- Nb2W (C2/m): PBEsol+DMFT largest long-lived d-shell local moment in the paramagnetic state 0.080 μB, highest instantaneous on-site magnetic moment of the d electrons 1.719 μB, quasiparticle mass renormalization 1.061
- GeO6Sn2Sr (Imm2): hybrid DFT (HSE06) calculated band gap Eg 2.02 eV
- A15 PtV3: r2SCAN+SOC volume per atom 13.7 Å^3/atom; vs experimental value: volume = 13.89 Å³/atom (diffraction)
- AsGaN2Sb2 (P3m1): DFT (r2SCAN) volume per atom 18.9 Å^3/atom